Simulation summary

r²SCAN gives BaSrAgSbO6 (I-4) a hole mass (harmonic mean over directions) of 1.858 m_e, a shear modulus (Hill average) of 44.26 GPa, a Young's modulus (Hill average) of 118.1 GPa, a Poisson's ratio (Hill average) of 0.334, a longitudinal speed of sound in a polycrystal of 5.225 km/s and a transverse speed of sound in a polycrystal of 2.606 km/s. r²SCAN predicts that the Pb_{Mo} defect (site 1 of 2) in beta-magnesium molybdate (1 in 4) has a lattice constant a of 10.69 Å, a lattice constant b of 9.082 Å, a lattice constant c of 7.191 Å, a mean distance from the doped site to its 4 nearest neighbours of 2.067 Å and a change in volume per atom of 3.784 %. HSE06 predicts that the v_{O}⁰ defect (site 4 of 6) in KZnB₃O₆ (P-1) (44-atom cell, from the pure elements) has a defect formation energy of 6.07 eV. PBEsol predicts that HfPdZn₄ (P4/mmm) has a bulk modulus of 123 GPa. r2SCAN+D3(BJ) predicts that the Bi_{Hf} defect in ordered Hf₀.₅Zr₀.₅S₀.₅Se₁.₅ (P-3m1) (1 in 8) has a substitution energy of 4.85 eV. PBEsol gives a neutral Rb vacancy (site 2 of 2) in Rb2O (R-3m) (24-atom cell) a net spin moment of the cell of 1 μB and a largest spin moment on one atom of 0.226 μB. r²SCAN predicts that In substituting for Pt in L12 Fe3Pt (Pm-3m) (1 in 8) (remark: doubtful) has a net spin moment of the cell of 73.02 μB. r²SCAN gives a (110) slab of RbK₂P (Fm-3m) (14.0 Å film) an electron affinity of 1.90 eV. PBEsol predicts that La₄Co₂PdAuC₂ (I4/mmm) has a calculated band gap of 0.00 eV. TM predicts that Ba2RuInO6 (Fm-3m) (remark: not the ground state) has a largest spin moment on one atom of 1.922 μB. Experiment gives bulk AgGaO2 (β, cristobalite structure, Pna21) a band gap of 2.18 eV. HSE06 gives the (100) surface of AgGaO2 (Pna21) (10.9 Å film) a calculated band gap of 1.51 eV. PET-OMat-S (machine-learned potential) gives Zr₆Fe₇ (R-3m) (remark: without LO-TO splitting) a top optical phonon of 270 cm-1. optB88-vdW predicts that the Zr_{Y} defect (next to 3 P and 3 Te) in Y₈P₃Te₄Se (R-3m) (1 in 16) (remark: doubtful: it includes the strain energy of another functional's geometry) has a substitution energy of 1.18 eV. HSE06 gives a (010) slab of ZrPdIn₂ (Cmcm) (10.4 Å film) a calculated band gap of 0.00 eV. r²SCAN gives a neutral Pt vacancy (next to 8 Mg and 4 Pt) in Mg6Pt5Au (P2/m) (24-atom cell) a mean outward shift of the defect site's first shell of neighbours of -0.019 Å and a largest shift of a host atom of 0.053 Å. r²SCAN predicts that the Va_{Cu}⁰ defect (2-fold site) in vesignieite (BaH₂Cu₃V₂O₁₀) (C2/m) (36-atom cell, from the pure elements) (remark: not the ground state) has a defect formation energy of 2.66 eV. When V (Im-3m) is measured, the volume is 13.83 Å³/atom (298 K, diffraction). MEAM (force field) predicts that vanadium metal (V) (Im-3m) has a volume of 13.9 Å³/atom. r²SCAN predicts that the Sb_{Ge} defect (site 5 of 6) in Ge₆C (C2/m) (1 in 24) has a lattice constant a of 16.55 Å, a lattice constant b of 3.872 Å, a lattice constant c of 9.352 Å, a mean distance from the doped site to its 4 nearest neighbours of 2.594 Å and a change in volume per atom of 2.326 %. HSE06 predicts that a neutral Al vacancy (site 2 of 2) in TiRu4Al3 (I4/mmm) (32-atom cell) has a density of states within about 0.4 eV of the Fermi level of 0.565 states/eV per atom. r2SCAN+SOC gives the Al_{Ge} defect in TiRh₄Zn₂Ge (P4/mmm) (1 in 4) (remark: doubtful: it includes the strain energy of another functional's geometry) a substitution energy of -1.50 eV. PBEsol predicts that La₄RhPd (P4/mcc) has a lowest optical phonon at the zone centre (negative if imaginary) of 23.70 cm⁻¹. r²SCAN gives the (010) surface of Ru2Si (Pnma) (4.0 Å film) a density of states within about 0.2 eV of the Fermi level of 0.672 states/eV per atom. r2SCAN+SOC gives a neutral Cu vacancy (site 3 of 4) in ScCu8Sn3 (P3m1) (36-atom cell) a density of states within about 0.4 eV of the Fermi level of 0.355 states/eV per atom. r²SCAN gives Cu₃In (P6₃/mmc) a volume of 13.9 Å³/atom.